delafossite CuScO2 (R-3m): theory against experiment

Band gap. Calculations give 2.48 eV with r2SCAN meta-GGA, 3.63 eV with HSE06 hybrid DFT, 4.84 eV with QSGW, 4.59 eV with DD-RSH-CAM with spin-orbit coupling, 2.19 eV with DFT (PBEsol), 0.00 eV with PBEsol+SOC, 2.36 eV with mBJ, 2.24 eV with DFT (PBE), 4.05 eV with B3LYP, 2.82 eV with PBEsol+U, 4.35 eV with PBE0, 3.49 eV with GW (G₀W₀@PBE), 3.38 eV with GW (G₀W₀@r2SCAN) and 2.21 eV with DFT-LDA. Measurements give 3.88 eV (optical gap, 3-layer polytype, powder, UV-vis absorption spectra).

Lattice constant a. Calculations give 3.202 Å with DFT (PBEsol), 3.223 Å with HSE06 hybrid DFT, 3.224 Å with r2SCAN meta-GGA and 3.249 Å with DFT (PBE). Measurements give 3.22 Å (3-layer polytype, powder).

Volume. Calculations give 13.15 Å³/atom with optPBE-vdW, 12.78 Å³/atom with HSE06 hybrid DFT, 12.64 Å³/atom with r2SCAN+U+rVV10, 13.46 Å³/atom with RPBE, 12.61 Å³/atom with DFT (PBEsol), 12.87 Å³/atom with MS2, 13.04 Å³/atom with SevenNet-l3i5 (machine-learned potential), 12.98 Å³/atom with TPSS, 12.6 Å³/atom with r2SCAN+rVV10, 12.14 Å³/atom with DFT-LDA, 12.71 Å³/atom with r2SCAN+SOC, 12.71 Å³/atom with r2SCAN meta-GGA, 13.06 Å³/atom with PET-OMat-S (machine-learned potential) and 13.06 Å³/atom with DFT (PBE). Experiment gives 12.75 Å³/atom (diffraction).

Lattice constant c. Calculations give 17.1 Å with r2SCAN meta-GGA, 17.2 Å with DFT (PBE), 16.98 Å with DFT (PBEsol) and 17.05 Å with HSE06 hybrid DFT. Experiment gives 17.099 Å (delafossite) and 17.1 Å (3-layer polytype, powder).